HfZr2Nb2O10 [R-3m] (+2% biaxial strain in the (0001) plane) was studied in GGA-PBE, where its energy relative to the unstrained cell equals 5.881 meV/atom and its mean in-plane stress, positive in tension equals 4.529 GPa. SrCoCO2 [P4/mmm] was studied in PET-OMat-S (machine-learned potential) (remark: without LO-TO splitting), where its top optical phonon equals 437 cm-1. Within DFT-LDA, trigonal AlGaNP [P3m1] (remark: doubtful) is found to have a shear modulus (Hill average) of 59.60 GPa, a Young's modulus (Hill average) of 153.7 GPa, an elastic constant C11 of 197.3 GPa, an elastic constant C12 of 91.38 GPa, an elastic constant C13 of 67.88 GPa and an elastic constant C33 of 249.1 GPa. Ba3ZrTi2O9 [Pmm2] was studied in vdW-DF2, where its mean electron mass equals 0.76 m_e. Within GGA-PBE, rhombohedral BiF6Zn [R-3] (+2.4% uniaxial deformation along [0001]) is found to have a volume of 17.1 Å³/atom. In the lab, CdS (F-43m) shows a volume of 24.81 Å³/atom (diffraction). zinc blende CdS was studied in DFT-LDA, where its volume equals 23.7 Å³/atom. Si4GeSn3 [Cmm2] was studied in PET-OMAD-S (machine-learned potential), where its shear modulus (Hill average) equals 29.17 GPa, its Young's modulus (Hill average) equals 75.59 GPa, its Poisson's ratio (Hill average) equals 0.296, its Vickers hardness (empirical estimate) equals 4.405 GPa, its longitudinal speed of sound in a polycrystal equals 4.756 km/s and its transverse speed of sound in a polycrystal equals 2.561 km/s. An isolated sheet of STeTi (uniaxially strained in-plane by -0.75%, normal to a shortest lattice vector) was studied in revPBE, where its work function equals 4.97 eV. Measurements on GeS (Pnma) find a volume of 20.48 Å³/atom (diffraction). Within MS2, rock salt GeS is found to have a volume of 19.5 Å³/atom. Within SevenNet-l3i5+D3(BJ) (machine-learned potential), tetragonal Ge5N8Si [I-4] is found to have a volume of 11.1 Å³/atom. orthorhombic Ag12SbSn3 [Pmm2] (-3% uniaxial deformation along [100]) was studied in GGA-PBEsol, where its volume equals 18.1 Å³/atom. Within GGA-PBEsol, rhombohedral Ag3ClS [R3] (remark: without LO-TO splitting) is found to have a top optical phonon of 278 cm-1.